Computed values

* wurtzite BeO (P6_3mc, hexagonal): PBEsol on HSE06 bands+SOC electron mobility at 300 K (mean over directions) 448.9 cm²/(V s), electron mobility at 300 K (in the basal plane) 454.1 cm²/(V s), electron mobility at 300 K (along c) 438.5 cm²/(V s)
* c-BAs, ε_biax = -1.6% in the (111) plane: PBEsol on HSE06 bands+SOC electron mobility at 300 K (mean over directions) 1160 cm²/(V s), electron mobility at 300 K (in the strained plane, on average) 1074 cm²/(V s), electron mobility at 300 K (normal to the strained plane) 1333 cm²/(V s), hole mobility at 300 K (mean over directions) 3711 cm²/(V s), hole mobility at 300 K (in the strained plane, on average) 4804 cm²/(V s), hole mobility at 300 K (normal to the strained plane) 1526 cm²/(V s)
* wurtzite CdSe (P63mc): PBEsol on HSE06 bands+SOC electron mobility at 300 K (mean over directions) 715.0 cm²/(V s), electron mobility at 300 K (in the basal plane) 720.5 cm²/(V s), electron mobility at 300 K (along c) 704.0 cm²/(V s), hole mobility at 300 K (mean over directions) 41.44 cm²/(V s), hole mobility at 300 K (in the basal plane) 45.07 cm²/(V s), hole mobility at 300 K (along c) 34.17 cm²/(V s) [lab value: electron mobility = 650 cm²/(V s) (hexagonal (α)), electron mobility = 650 cm²/(V s) (300 K, undoped), hole mobility = 50 cm²/(V s) (300 K), hole mobility = 40 cm²/(V s) (300 K, Hall mobility, Hall effect)]
* AlN, ε_biax = +4.5% in the (0001) plane: PBEsol on HSE06 bands+SOC electron mobility at 300 K (mean over directions) 517.0 cm²/(V s), electron mobility at 300 K (in the strained plane, on average) 639.0 cm²/(V s), electron mobility at 300 K (normal to the strained plane) 273.1 cm²/(V s), hole mobility at 300 K (mean over directions) 80.67 cm²/(V s), hole mobility at 300 K (in the strained plane, on average) 53.61 cm²/(V s), hole mobility at 300 K (normal to the strained plane) 134.8 cm²/(V s) [lab value: unstrained AlN (P63mc): electron mobility = 426 cm²/(V s); unstrained AlN (wurtzite, P63mc): hole mobility = 14 cm²/(V s) (highest value)]
* tetragonal AlGa2N3 (I-4m2, tetragonal): PBEsol on HSE06 bands+SOC electron mobility at 300 K (mean over directions) 1212 cm²/(V s), electron mobility at 300 K (in the basal plane) 1208 cm²/(V s), electron mobility at 300 K (along c) 1220 cm²/(V s), electron mobility at 300 K (in the strained plane, on average) 1208 cm²/(V s), electron mobility at 300 K (normal to the strained plane) 1220 cm²/(V s), hole mobility at 300 K (mean over directions) 70.27 cm²/(V s)
* 3C-SiC: PBEsol on HSE06 bands+SOC electron mobility at 300 K (mean over directions) 2053 cm²/(V s), electron mobility at 300 K (along the stress) 2053 cm²/(V s), electron mobility at 300 K (across the stress, on average) 2053 cm²/(V s), hole mobility at 300 K (mean over directions) 168.2 cm²/(V s), hole mobility at 300 K (along the stress) 168.2 cm²/(V s), hole mobility at 300 K (across the stress, on average) 168.2 cm²/(V s) [lab value: electron mobility = 1000 cm²/(V s) (3C, 300 K, Hall mobility), hole mobility = 40 cm²/(V s) (3C, 298 K)]
* T2-MgAl2C2 (P-3m1), +2% uniaxial strain along [11-20]: PBEsol on HSE06 bands+SOC electron mobility at 300 K (mean over directions) 198.9 cm²/(V s), electron mobility at 300 K (along the stress) 315.5 cm²/(V s), electron mobility at 300 K (across the stress, on average) 140.6 cm²/(V s), hole mobility at 300 K (mean over directions) 62.62 cm²/(V s), hole mobility at 300 K (along the stress) 17.34 cm²/(V s), hole mobility at 300 K (across the stress, on average) 85.26 cm²/(V s)
* trigonal GaSrSiH (P3m1, trigonal): PBEsol on HSE06 bands+SOC electron mobility at 300 K (mean over directions) 252.2 cm²/(V s), electron mobility at 300 K (in the basal plane) 326.3 cm²/(V s), electron mobility at 300 K (along c) 103.9 cm²/(V s), electron mobility at 300 K (in the strained plane, on average) 326.3 cm²/(V s), electron mobility at 300 K (normal to the strained plane) 103.9 cm²/(V s), hole mobility at 300 K (mean over directions) 251.5 cm²/(V s)
* antifluorite Li2Se, ε_[001] = +1.6%, uniaxial: PBEsol on HSE06 bands+SOC electron mobility at 300 K (mean over directions) 116.8 cm²/(V s), electron mobility at 300 K (along the stress) 132.6 cm²/(V s), electron mobility at 300 K (across the stress, on average) 108.9 cm²/(V s), hole mobility at 300 K (mean over directions) 27.28 cm²/(V s), hole mobility at 300 K (along the stress) 25.31 cm²/(V s), hole mobility at 300 K (across the stress, on average) 28.26 cm²/(V s)
* tetragonal ordered Mg0.5Zn0.5O (P4/mmm, tetragonal), +3% shear deformation between [001] and [100]: PBEsol on HSE06 bands+SOC electron mobility at 300 K (mean over directions) 315.8 cm²/(V s)
* rhombohedral YScN2 (R3m, rhombohedral): PBEsol on HSE06 bands+SOC electron mobility at 300 K (mean over directions) 24.05 cm²/(V s), electron mobility at 300 K (in the basal plane) 23.49 cm²/(V s), electron mobility at 300 K (along c) 25.19 cm²/(V s), hole mobility at 300 K (mean over directions) 13.78 cm²/(V s), hole mobility at 300 K (in the basal plane) 13.01 cm²/(V s), hole mobility at 300 K (along c) 15.30 cm²/(V s)
* tetragonal ordered Sc0.5Al0.5N (P-4m2, tetragonal), ε_biax = -1% in the (001) plane: PBEsol on HSE06 bands+SOC (remark: doubtful) electron mobility at 300 K (mean over directions) 264.3 cm²/(V s), electron mobility at 300 K (in the strained plane, on average) 283.8 cm²/(V s), electron mobility at 300 K (normal to the strained plane) 225.4 cm²/(V s), hole mobility at 300 K (mean over directions) 54.18 cm²/(V s), hole mobility at 300 K (normal to the strained plane) 100.5 cm²/(V s)